{"compound": "BiTlF4", "space_group": "P4/mmm", "method": "r2SCAN", "calculated smallest direct band-gap energy Eg,dir [eV]": 4.33}
{"compound": "Pt3Si", "space_group": "C2/m", "system": "(110) surface", "method": "PET-MAD, on a structure that it relaxed and DFT didn't", "COOH adsorption energy from relaxation with a machine-learned potential [eV]": -1.38, "HCOO adsorption energy from relaxation with a machine-learned potential [eV]": -1.50, "ΔE_COOH* − ΔE_HCOO* (ML potential, geometry relaxed with the same potential) [eV]": 0.11}
{"compound": "TlAlSi3P4", "space_group": "Cm", "method": "r2SCAN+rVV10", "mass density [g cm⁻³]": 3.45, "cohesive energy [eV atom⁻¹]": 4.06}
{"compound": "Al3Mo4Y2B6", "space_group": "R-3m", "method": "r2SCAN+rVV10", "E_form [eV atom⁻¹]": -0.62}
{"compound": "Eu2O2S", "space_group": "P-3m1", "method": "r2SCAN", "average volume per atom [Å³ per atom]": 17.6}
{"compound": "SnGeO3", "space_group": "P212121", "method": "HSE06+D3", "net spin moment [μ_B/atom]": 0.00}
{"compound": "Al3BeAs3I2", "space_group": "C2221", "method": "HSE06+D3", "calculated band gap [eV]": 2.51}
{"compound": "crystal of MoTe2 grown at anion share 0.3 and a temperature of 800 °C, with niobium doping of 10^18.5 per cm³", "method": "VASP (PBEsol)", "remark": "in holes, at the solubility limit", "log10 doping limit (cm⁻³)": 21.20}
{"compound": "GaSb doped to 10^18.85 cm⁻³ with zinc, grown at 625 °C in 10^−3 bar of hydrogen with the anion chemical potential a fraction 1 of the way from the anion-poor to the anion-rich limit, and subsequently annealed at 500 °C", "method": "VASP (PBEsol with hybrid band edges)", "log10 of the hole concentration in cm⁻³": 18.85, "acceptor ionization energy [eV]": 0.0107, "log10 of the solid solubility limit in atoms/cm³": 20.45, "μ − μ_sat [eV]": -0.725}
{"compound": "hexagonal InGaO3", "space_group": "P63/mmc", "observed": "InGaO3 (β-Ga2O3 type, C2/m): band gap = 3.3 eV (approximate)", "method": "r2SCAN+rVV10", "calculated smallest direct band-gap energy Eg,dir [eV]": 2.48}
{"compound": "h-BN", "method": "r2SCAN+D4", "net spin moment [μ_B/atom]": 0.00}
{"compound": "GaTbI", "space_group": "P-3m1", "method": "vdW-DF3-opt2", "energy barrier for interlayer sliding [meV/Å²]": 1.49, "sliding energy barrier (higher value if there are two interlayer gaps) [meV/Å²]": 1.49}
{"compound": "Si: silicon with 2 Sn added and 3 Si removed, structure 1195c1", "method": "r2SCAN", "E − E_start [eV]": -0.28}
{"compound": "TlBaOBr", "space_group": "C2/m", "method": "rev-vdW-DF2", "net spin moment [μ_B/atom]": 0.00}
{"compound": "BiAg11", "space_group": "C2/m", "method": "PBEsol", "mass density [g cm⁻³]": 10.84, "Fermi-level density of states [per eV per atom]": 0.26}
{"compound": "Pr4O4Se3", "space_group": "Amm2", "system": "(100) facet", "method": "the study of adsorption in HSE06 (starting from r2SCAN's structures)", "E_ads(H) from HSE06 [eV]": 0.01}
{"compound": "crystal of GaSb grown at anion share 0.82 and a temperature of 700 °C, with beryllium doping of 10^20.27 per cm³", "method": "HSE (33% exact exchange) with PBEsol spin-orbit shift", "acceptor ionization energy [eV]": 0.0107}
{"compound": "Bi5SbO8(PO4)2", "space_group": "P2", "method": "r2SCAN+rVV10", "net spin moment [μ_B/atom]": 0.00}
{"compound": "CuI, doped with 10^15 cm⁻³ S, grown at 350 °C with anion share 0.6", "method": "VASP (PBEsol with hybrid band edges)", "log10 of the hole concentration in cm⁻³": 18.92, "log₁₀ of the concentration of compensating charges in cm⁻³": 18.26, "log10 of the solid solubility limit in atoms/cm³": 17.90, "μ − μ_sat [eV]": -0.184}
{"compound": "rock-salt LaSb", "space_group": "Fm-3m", "system": "(100) surface", "method": "r2SCAN", "E_vac − EF [eV]": 3.87}
{"compound": "25% AlAs-alloyed GaAs:Cd (N_Cd = 10^18.65 cm⁻³, T_growth = 400 °C, anion share = 0.39)", "method": "VASP (PBEsol)", "log10 of the hole concentration in cm⁻³": 18.44, "μ − μ_sat [eV]": 0.231}
{"compound": "NbTaNiSe6", "space_group": "R3m", "method": "r2SCAN+rVV10", "remark": "the magnetic order is undecided", "net spin moment [μ_B/atom]": 0.07}
{"compound": "Ni5Pu", "space_group": "P6/mmm", "method": "r2SCAN", "maximum local magnetic moment [μB]": 4.63, "saturation magnetic polarisation Js [T]": 0.43, "abs(P(EF)) [%]": 65, "FM stabilisation energy against the most favourable competing order [meV per magnetic atom]": 18}
{"compound": "Cu7Ga", "space_group": "Fm-3m", "method": "r2SCAN", "net spin moment [μ_B/atom]": 0.00}
{"compound": "Ga2Zr2SiTe", "space_group": "Cmcm", "method": "r2SCAN+rVV10", "average volume per atom [Å³ per atom]": 19.2}
{"compound": "AgBiI4", "space_group": "P2/m", "observed": "AgBiI4 (rudorffite, hexagonal setting, R-3m): band gap = 1.72 eV (powder, UV-vis diffuse reflectance)", "method": "HSE06", "calculated band gap [eV]": 1.86}
{"compound": "Pt2LaBaSi2", "space_group": "P21", "method": "r2SCAN", "mass density [g cm⁻³]": 8.52, "energy above the lowest-energy combination of other phases [meV/atom]": 33, "cohesive energy [eV atom⁻¹]": 5.57, "Fermi-level density of states [per eV per atom]": 0.42}
{"compound": "NbP2", "space_group": "C2/m", "system": "(20-1) facet", "method": "PET-MAD, on a structure that it relaxed and DFT didn't", "H adsorption energy from a machine-learned potential (structure relaxed with the same potential) [eV]": -0.49}
{"compound": "GaSb with 45% GaAs, doped with 10^17.8 cm⁻³ Zn, grown at 700 °C with anion share 0.7 and 10^−1 bar of hydrogen, annealed at 450 °C", "method": "VASP (PBEsol with hybrid band edges)", "log10 of the hole concentration in cm⁻³": 17.75, "log₁₀ of the concentration of compensating charges in cm⁻³": 14.96, "μ − μ_sat [eV]": -1.01}
{"compound": "Sr3H10B2F2", "space_group": "C2/m", "system": "species: H2O", "method": "r2SCAN", "energy release (−ΔE) on reactive uptake of H2O [eV per molecule]": 1.84, "relative mass taken up as H2O in the first step [%]": 8.1}
{"compound": "2H-AlGa3N4 with a thickness of 10 µm and a doping density of 1 × 10¹⁶ cm⁻³", "method": "PBE bands corrected to HSE06 with PBE electron-phonon scattering, in energy-diffusion and device equations", "breakdown voltage [V]": 1920, "peak electric field at breakdown [MV/cm]": 2.93}
{"compound": "AcCu5", "space_group": "Cmcm", "method": "r2SCAN", "E_form [eV atom⁻¹]": -0.07}